compound  space group  system  method  remark  result  expt.
molybdenum platinum boride (Mo₂PtB₂)  Immm, no. 71  -  r²SCAN+SOC  -  average DOS within approximately ±0.2 eV of the Fermi level 0.411 states/eV per atom  -
magnesium cadmium mercury selenide (MgCd₃Hg₂Se₆)  P3m1, no. 156  -  PET-OMAD-S (machine-learned potential)  -  E_f -0.55 eV per atom  -
intermetallic Hf₃Zr  P6̄m2, no. 187  -  DFT-HSE06  -  cell volume per atom 22.9 Å3/atom  -
LiAlTe2  I-42d  -  r²SCAN0  -  calculated E_g 3.97 eV  -
InSbO₃  R3m, no. 160  -  PBE0  -  cell volume per atom 15.8 Å3/atom  -
AlB₃P₂As₂  P3m1, no. 156  biaxial ε_∥ = -2%, (0001) plane  DFT-HSE06  without LO-TO splitting  ω_max(Γ) 774 1/cm  -
cubic Sr₂Si  -  -  PBEsol on HSE06 bands with spin–orbit coupling  -  electron mobility averaged over all directions at 300 K 62.78 cm²/Vs; average electron mobility in the strained plane at 300 K 62.78 cm²/Vs; μ_e at 300 K (⊥ strained plane) 62.78 cm²/Vs; direction-averaged hole drift mobility at 300 K 15.60 cm²/Vs; hole mobility at 300 K averaged over directions in the strained plane 15.60 cm²/Vs; 300 K hole mobility in the direction normal to the strained plane 15.60 cm²/Vs  -
intermetallic Ta₂WMo₂  I4mm, no. 107  -  DFT-PBEsol  -  E_f -0.17 eV per atom  -
beryllium cadmium zinc telluride (BeCdZn₂Te₄)  Cm, no. 8  -  DFT-HSE06  -  E_f -0.55 eV per atom  -
rubidium silver telluride (RbAg₃Te₂)  P3̄m1, no. 164  biaxial ε_∥ = +0.8%, (0001) plane  DFT-r2SCAN  -  cell volume per atom 36.7 Å3/atom  unstrained RbAg3Te2 (C2/m): volume = 28.47 Å³/atom (diffraction)
zirconium scandium carbide (Zr₅ScC₃)  Cm, no. 8  -  DFT-PBEsol  -  bulk modulus B 121 GPa  -
YAgSe2  Pmm2  -  PBE0  -  cell volume per atom 23.7 Å3/atom  -